First-principles data

## Pt4Sr2Si3 [I-4m2]
DFT-PBEsol results
energy of formation: -0.9 eV per atom

## Co2PtCu2Al3 [Pmm2]
DFT-PBEsol results
density of states within about 0.4 eV of the Fermi level: 0.496 states/eV per atom

## Ge4S2SeTe [R3m], (11-20) face, 5.9 Å slab
DFT-HSE06 results
calculated band gap: 1.3 eV

## Al2InNP2 [Imm2], neutral V_In, 30 atoms per supercell
DFT-r2SCAN results
mean outward shift of the defect site's first shell of neighbours: -0.186 Å
largest shift of a host atom: 1.191 Å

## CrCdTlCl6 [P312], (11-20) face, 13.0 Å slab
DFT-HSE06 results
largest spin moment on one atom: 2.874 μB

## In2NAs [Pmc2_1], (110) face, 16.9 Å slab
BEEF-vdW results
remark: doubtful: it includes the strain energy of another functional's geometry
surface energy: 0.5 J/m²

## BiSb5SeTe8 [Cm]
PBEsol+D3(BJ) results
remark: doubtful: it includes the strain energy of another functional's geometry
energy of formation: -0.1 eV per atom

## ordered Sn0.5Si0.125Ge0.375 [P3m1]
DFT-PBEsol results
volume: 28 Å³ per atom

## GaMg3, (111) slab, ~12 Å thick, outermost Ga replaced by Y
DFT-PBEsol results
mean distance to the nearest neighbour: 3.014 Å
height between the outermost atoms: 11.24 Å
distance from a replaced site to the nearest atom of the rest of the film: 3.120 Å

## AuCu3Ag2I8 [C2]
DFT-PBEsol results
density of states within about 0.4 eV of the Fermi level: 0.675 states/eV per atom
energy of mixing from AgCu2I4 and AgAu2I4 in the I-4 structure: 1.587 meV/atom

## Co2Ni [I41/amd], (001) surface, 5.2 Å film
BEEF-vdW results
remark: doubtful: it includes the strain energy of another functional's geometry
surface energy: 2.4 J/m²

## Ni5Mg [Cmmm], (100) face, 10.7 Å slab
EAM (force field) results
surface energy: 1.1 J/m²

## ZnCaBaNSb [P2_1/m]
WC results
hole mass (harmonic mean over directions): 0.194 m_e
energy of mixing from Ca2ZnNSb and Ba2ZnNSb in the P21/m structure: -16.15 meV/atom

## Hf4Ta4GaSi3 [P2]
DFT-r2SCAN results
bulk modulus: 178 GPa

## ordered AlP0.4Sb0.6 [R3m], (11-20) face, 6.2 Å slab
DFT-r2SCAN results
electron affinity: 4.9 eV

## tetragonal iron disilicide
DFT-r2SCAN results
volume: 12 Å³ per atom
measured: volume 12.88 Å³/atom (diffraction)

## PdLaP [P6_3/mmc], (11-20) face, 4.2 Å slab
DFT-HSE06 results
electron affinity: 2.7 eV

## ScNaGe2O6 pyroxene, (001) face, 10.7 Å slab
r2SCAN+D3(BJ)-ATM results
surface energy: 1.4 J/m²

## InAuMg2 [P4/mmm], Ca_Mg, substituted fraction x = 1/16
r2SCAN+SOC results
density of states within about 0.4 eV of the Fermi level: 0.327 states/eV per atom

## In3Au [Pmmn]
PET-OMat-S (machine-learned potential) results
remark: doubtful: it relaxed to a cell whose proportions differ from the given one's by over 8%
shear modulus (Hill average): 7.42 GPa
Young's modulus (Hill average): 20.89 GPa
Poisson's ratio (Hill average): 0.408
longitudinal speed of sound in a polycrystal: 2.307 km/s
transverse speed of sound in a polycrystal: 0.909 km/s
elastic Debye temperature: 104.8 K

## Li4Mn2Br7Cl [Imm2], far pair
DFT-PBEsol results
net spin moment of the cell: 20 μB
largest spin moment on one atom: 4.466 μB
interaction energy of the pair (negative for attraction): -0.002 eV

## CuTiHf [P4/nmm], (001) face, 10.6 Å slab
DFT-r2SCAN results
surface energy: 2.6 J/m²

## scandium oxyfluoride [Pnma], N_O, substituted fraction x = 1/16
DFT-PBEsol results
substitution energy: 6.0 eV

## Nb3Ta2HfN6 [P-6m2], C_N (next to 6 Nb), substituted fraction x = 1/24
BEEF-vdW results
remark: doubtful: it includes the strain energy of another functional's geometry
substitution energy: 0.9 eV